Simulation summary

| Compound | Space group | Case | Method | Remark | Calculated band gap E_g [eV] | measured |
|---|---|---|---|---|---|---|
| tantalum vanadium oxide (TaVO₅) | #107 | - | DFT (PBE) | - | 0.20 | - |
| lanthanum sulfide (La₈S) | #189 | - | DFT-LDA | - | 0.00 | - |
| indium gallium aluminum phosphide (InGa₃Al₂P₆) | #156 | - | HSEsol | - | 1.79 | - |
| Ga₂AlSbAs₂ | #8 | - | PBE0@PBE | - | 1.81 | - |
| monoclinic Ba₂BiTaO₆ | - | -1.5% biaxial strain in the (100) plane, other dimensions held | HSE06@PBE | doubtful: the step to a band edge, which was taken from another method's bands, may not hold here | 3.52 | Ba2BiTaO6 (R-3): band gap 3.2 eV (film, 40 nm, optical absorption) |
| GeSi2C3 | P3m1 | - | DFT (PBE) | - | 1.33 | - |
| Mg-Y-Ag compound MgY₆Ag | #187 | - | PW91 | - | 0.00 | - |
| Fe-Co-Ni compound Fe₂CoNi | #8 | at 10 GPa | DFT (PBE) | - | 0.00 | - |
| wurtzite gallium nitride | #186 | - | r2SCAN0 | - | 4.23 | band gap 3.44 eV (direct) |
| In₆SbAs₅ | #156 | -2% uniaxial strain along [0001] | r2SCANh | doubtful: the run may have ended in a false, metastable or unconverged electronic or spin state | 0.21 | - |
| indium tantalate | #65 | - | HSE06 hybrid DFT | - | 3.99 | - |
| niobium zirconium molybdenum oxide (Nb₂ZrMoO₈) | #25 | +3% uniaxial strain along [010], other dimensions held | r2SCAN+rVV10 | - | 0.00 | - |
| yttrium scandium aluminum nitride (Y₂Sc₃AlN₆) | #12 | - | HSE06+D3(BJ) | - | 1.23 | - |
| sodium lithium iron oxide (Na₃LiFe₄O₈) | #1 | - | DFT (PBE) | - | 1.52 | - |
| YScInAlO₆ | #146 | +3% uniaxial strain along [1-100], other dimensions held | HSE06 hybrid DFT | - | 4.96 | - |
| wurtzite zinc selenide | #186 | - | WC | - | 1.04 | band gap 2.8 eV (wurtzite) |